Simulation summary

With PET-OMat-S (machine-learned potential), we obtain for Hf4Sn3 in P6/mmm an E_form of -0.07 eV atom⁻¹.
In experiments on LaNbO4 (monoclinic fergusonite, C2/c), the band gap is 4.35 eV (powder, UV-vis diffuse reflectance). Calculations on orthorhombic LaNbO4 in Cmmm with PBE yield a theoretical minimum direct energy gap of 2.296 eV.
With PBEsol, we obtain for monoclinic Ge2N4Si in Cc a minimum distance from N to its nearest neighbors of 1.745 Å and a largest N–ligand distance in the first coordination shell of 1.875 Å.
With PBEsol, we obtain for Ba2ScNbO6 in Pmm2 a lowest q = 0 optical phonon frequency ν_opt (minus sign if imaginary) of -140.8 cm-1.
As measured, SnTe (Fm-3m) has a density of 6.445 g/cm³ (cubic, 298 K) and a = 6.327 Å (cubic, 298 K). Calculations on rock-salt SnTe with rev-vdW-DF2 yield a density of 6.294 g/cm³, a mean nearest-neighbour (NN) spacing of 3.191 Å, a unit-cell parameter a of 6.382 Å and an average nearest-neighbor distance at the 3-coordinate Sn site of 3.191 Å.
Calculations on orthorhombic CoIrNiRuSi8 in Pmm2 with RPBE yield a theoretical VBM–CBM gap of 0.00 eV.
Calculations on AgIn5S8 in F-43m (+1% biaxial strain in the (001) plane) with SevenNet-0 (machine-learned potential) yield a mean atomic volume of 23.8 Å³/atom.
With PBEsol, we obtain for MgCdZnO3 in Cm (+1.5% shear strain between [010] and [001]) a lowest q = 0 optical phonon frequency ν_opt (minus sign if imaginary) of 86.19 cm-1.
Calculations on tetragonal CoNbRu2 in P4/mmm with r2SCAN yield a B_0 of 273 GPa.
Calculations on tetragonal CuMnRbS2 in I-4m2 with mBJ yield a net magnetization of 1.00 μ_B/atom.
Calculations on tetragonal ordered CdS0.5Se0.5 in P-4m2 (-2% uniaxial strain along [100]) with HSE06@PBE yield a theoretical minimum direct energy gap of 1.438 eV.
With GW (G0W0@PBE), we obtain for ScInN2 in P4/mmm (+1% uniaxial strain along [001], other dimensions held) a theoretical minimum direct energy gap of 1.667 eV.
Calculations on monoclinic ordered Sn0.25Ge0.75Se0.75Te0.25 in Pm with rev-vdW-DF2 yield a minimum distance from Te to its nearest neighbors of 2.777 Å and a largest Te–ligand distance in the first coordination shell of 2.840 Å.
Experiment gives unstrained S2Si (bulk chain structure of edge-sharing tetrahedra, Ibam) a highest zone-centre phonon of 630 cm⁻¹ (Raman). With PBE, we obtain for tetragonal S2Si in I-42d (-4.5% uniaxial strain along [100], other dimensions held) (remark: without LO-TO splitting) a maximum zone-center phonon frequency (no LO-TO splitting) of 541 cm-1.
With rev-vdW-DF2, we obtain for an isolated sheet of S2W a CBM depth below vacuum of 3.96 eV.
When unstrained TiFe2 (P63/mmc) is measured, the volume is 13.00 Å³/atom (diffraction). Calculations on C14 Laves phase TiFe2 in P63/mmc (-1.6% biaxial strain in the (0001) plane) with PET-OMat-S (machine-learned potential) yield a mean atomic volume of 12.4 Å³/atom.
As measured, Ba2BiO6Ta (R-3) has a band gap of 3.2 eV (film, 40 nm, optical absorption). With HSE06@PBE, we obtain for orthorhombic Ba2BiO6Ta in Pmm2 (+4.5% biaxial strain in the (100) plane) a theoretical VBM–CBM gap of 3.04 eV.
With PBE, we obtain for VCrO3 in R32 (remark: not the ground state) a density of 5.046 g/cm³, a mean nearest-neighbour (NN) spacing of 1.988 Å, a unit-cell parameter a of 5.039 Å, a unit-cell parameter c of 13.56 Å and an average nearest-neighbor distance at the 6-coordinate V site of 2.021 Å.
With HSEsol, we obtain for orthorhombic ordered Ta0.5Nb0.5P in Imm2 (-1% biaxial strain in the (010) plane) a theoretical VBM–CBM gap of 0.00 eV.
Calculations on HfZrS4 in P2/m (+2.25% shear strain between [010] and [100]) with PBE+D3(BJ) (remark: without LO-TO splitting) yield a maximum zone-center phonon frequency (no LO-TO splitting) of 329 cm-1.
Calculations on LiV2O5 in Pnma with PBEsol yield an E_form of -2.43 eV atom⁻¹.
In the lab, unstrained AsNb (I41md) shows a volume of 17.39 Å³/atom (diffraction). With PBEsol, we obtain for tetragonal AsNb in I41md (+2.4% uniaxial strain along [001]) a mean atomic volume of 17.3 Å³/atom.
Experiment gives unstrained MnO2 (P42/mnm) a volume of 9.25 Å³/atom (diffraction). With PBEsol, we obtain for rutile MnO2 (+2.4% biaxial strain in the (001) plane) a mean atomic volume of 9.3 Å³/atom.
Calculations on hexagonal ReSeTe in P-6m2 with r2SCAN+rVV10 yield a net magnetization of 0.23 μ_B/atom.